DFT results

Ni6TlAlN2 [P4/mmm] (+2.25% (001) biaxial strain) was studied in PBEsol, where its mean atomic volume equals 11.1 Å³/atom.

Bi2Pd [I4/mmm] (-1.2% biaxial strain in the (001) plane) was studied in LDA, where its mean atomic volume equals 23.7 Å³/atom. In the lab, unstrained Bi2Pd (I4/mmm) shows a volume of 24.46 Å³/atom (diffraction).

Within SevenNet-l3i5 (machine-learned potential), cubic potassium borohydride [F-43m] (-2% uniaxial strain parallel to [110]) is found to have a mean atomic volume of 12.4 Å³/atom. Measurements on unstrained KBH4 (P42/nmc) find a volume of 12.01 Å³/atom (diffraction).

Li2SrSnS4 [I-42m] was studied in PBEsol, where its mean atomic volume equals 21.6 Å³/atom. As measured, Li2SrSnS4 (I-42m) has a volume of 21.94 Å³/atom (296 K, diffraction).

Within PBE, Sm2Mn17C2 [C2/m] is found to have a mean atomic volume of 12.6 Å³/atom.

Within PBE, Cs2AgBiIBr5 [I4mm] (at 6 GPa) is found to have a mean atomic volume of 33.0 Å³/atom.

ordered AlP0.5Sb0.5 [P3m1] was studied in r2SCAN, where its mean atomic volume equals 24.7 Å³/atom.

Within PBEsol, LiBaP [P-6m2] is found to have a mean atomic volume of 24.7 Å³/atom.

Co2Cu [I4/mmm] was studied in EAM (force field), where its mean atomic volume equals 11.4 Å³/atom.

tantalum arsenide [I4_1md] (-0.75% (001) biaxial strain) was studied in LDA, where its mean atomic volume equals 16.6 Å³/atom.

Within MACE-MPA-0 (machine-learned potential), In3AsSb2 [Imm2] (-0.75% uniaxial strain parallel to [100]) is found to have a mean atomic volume of 33.8 Å³/atom.

GeSiO4 [Cmmm] was studied in SevenNet-0+D3(BJ) (machine-learned potential), where its mean atomic volume equals 8.7 Å³/atom.

BaPbTi2O6 [Pmm2] (-0.8% (010) biaxial strain) was studied in PBE (remark: doubtful: it relaxed to a cell whose proportions differ from the given one's by over 8%), where its mean atomic volume equals 13.8 Å³/atom.

ordered NiGe0.5Si0.5 [Pmc2_1] was studied in PBEsol, where its mean atomic volume equals 12.5 Å³/atom.

TlInNP [R3m] was studied in PET-MAD-S 1.6 (machine-learned potential), where its mean atomic volume equals 21.1 Å³/atom.

cubic LaNiO3 (pressure: 3 GPa) was studied in SevenNet-l3i5 (machine-learned potential), where its mean atomic volume equals 11.3 Å³/atom. When LaNiO3 (R-3c) at ambient pressure is measured, the volume is 11.25 Å³/atom (diffraction).

ZrPtGeSi [Pm] was studied in PBEsol, where its mean atomic volume equals 16.9 Å³/atom.

Within PBE, ordered Na0.5Li0.5NbSe3 [R3] is found to have a mean atomic volume of 24.1 Å³/atom.

ordered CdSe0.5Te0.5 [P-4m2] (-2.4% (001) biaxial strain) was studied in PBEsol, where its mean atomic volume equals 30.7 Å³/atom.

Cs6OCl4 [R-3c] (+2% (0001) biaxial strain) was studied in PBE, where its mean atomic volume equals 42.2 Å³/atom. Measurements on unstrained Cs6OCl4 (R-3c) find a volume of 38.18 Å³/atom (diffraction).

Within PBE, gamma′-Fe4C (ferromagnetic (111) planes stacked antiferromagnetically) is found to have a mean atomic volume of 10.8 Å³/atom.

Within PBE, GeTiO3 [R-3] is found to have a mean atomic volume of 15.7 Å³/atom.

ErFe6Co6B6 [R-3m] was studied in PBE, where its mean atomic volume equals 9.9 Å³/atom.

ScTaP2 [P63/mmc] was studied in PET-MAD-S 1.6 (machine-learned potential), where its mean atomic volume equals 17.1 Å³/atom.

Within PET-OMAD-S (machine-learned potential), ZrTaNb2N4 [P2/m] (pressure: 2.5 GPa) is found to have a mean atomic volume of 10.7 Å³/atom.

rutile tin dioxide (+2% (001) biaxial strain) was studied in MACE-MPA-0 (machine-learned potential), where its mean atomic volume equals 12.9 Å³/atom. Measurements on unstrained SnO2 (P42/mnm) find a volume of 11.91 Å³/atom (diffraction).

Within PET-OMat-S (machine-learned potential), CuMn7C2 [P4/mmm] is found to have a mean atomic volume of 10.9 Å³/atom.

CuPt-ordered In2PAs [R3m] (+2% biaxial strain in the (0001) plane) was studied in GFN1-xTB (tight binding), where its mean atomic volume equals 27.8 Å³/atom.

Within PBE+D3(BJ), CuGaCl4 [P2/m] is found to have a mean atomic volume of 21.2 Å³/atom. Experimentally, CuGaCl4 (P-42c) has a volume of 24.90 Å³/atom (288 K, diffraction).

Within MACE-MPA-0 (machine-learned potential), yttrium dialuminide [Fd-3m] (pressure: 1 GPa) is found to have a mean atomic volume of 20.1 Å³/atom.

InGaO3 [R3c] was studied in CHGNet 0.3.0 (machine-learned potential), where its mean atomic volume equals 11.4 Å³/atom. When InGaO3 (P63/mmc) is measured, the volume is 11.42 Å³/atom (diffraction).

Within SevenNet-l3i5 (machine-learned potential), HfSnO4 [P21/c] (+3% uniaxial strain along [001]) is found to have a mean atomic volume of 12.8 Å³/atom.